DFT results

C4H3As3 in Pc, No. 7 / rVV10 / volume: 16.3 Å³ per atom
Pt2TiS2Se4 in P3m1, No. 156 / vdW-DF (remark: doubtful: it includes the strain energy of another functional's geometry) / formation energy: -0.60 eV per atom
V3Mn2ReCo3Pt3 in P-1, +1.5% biaxial strain in the (100) plane, other dimensions held / PET-OMat-S (machine-learned potential) / energy relative to the unstrained cell: 6.462 meV/atom / mean in-plane stress, positive in tension: 5.555 GPa
AgCuY2O4 in P-6m2, No. 187 / MACE-MPA-0 (machine-learned potential) / formation energy: -2.46 eV per atom
FeSi-type MnSi / r2SCAN / elastic constant C44: 94.41 GPa / largest spin moment on one atom: 2.272 μB / Poisson's ratio (Hill average): 0.261 / longitudinal speed of sound in a polycrystal: 7.486 km/s / transverse speed of sound in a polycrystal: 4.256 km/s / elastic Debye temperature: 618.1 K [experiment: C44 126.4 GPa (cubic B20, single crystal, 34 K, resonant ultrasound spectroscopy), ordered moment 0.4 μB (cubic B20, for Mn, helimagnetic ordered state), Debye temperature 660 K (B20, from elastic constants)]
PtCoTi2Si2 in R3m, No. 160, with the lattice vectors of Ti2CoNiSi2 / PBEsol / density of states within about 0.2 eV of the Fermi level: 0.554 states/eV per atom
TaGeNi12Ga2 in I4/mmm, No. 139, biaxially strained by -4.5% in the (001) plane / r2SCAN / calculated band gap: 0.00 eV
Fe2Ga2S5 in P63/mmc / rev-vdW-DF2 / formation energy: -0.61 eV per atom
HgAgS in Ima2, No. 46 / TPSSh / onset of strong absorption (10 per μm): 2.167 eV / reflectance at 589 nm: 34.30 % / refractive index at 589 nm: 3.793 / extinction coefficient at 589 nm: 0.345 / refractive index at 193 nm: 1.673 / extinction coefficient at 193 nm: 1.738
Xe in Fm-3m, No. 225, under 4 GPa / HSE06+D3 / volume: 43.0 Å³ per atom
C4O2S4 in P21/c, at 0.5 GPa / HISS / calculated smallest direct gap: 3.927 eV / hole mass (harmonic mean over directions): 3.659 m_e
PbZn3Sn4Se2Te6 in Pm, No. 6 / PBEsol / volume: 28.9 Å³ per atom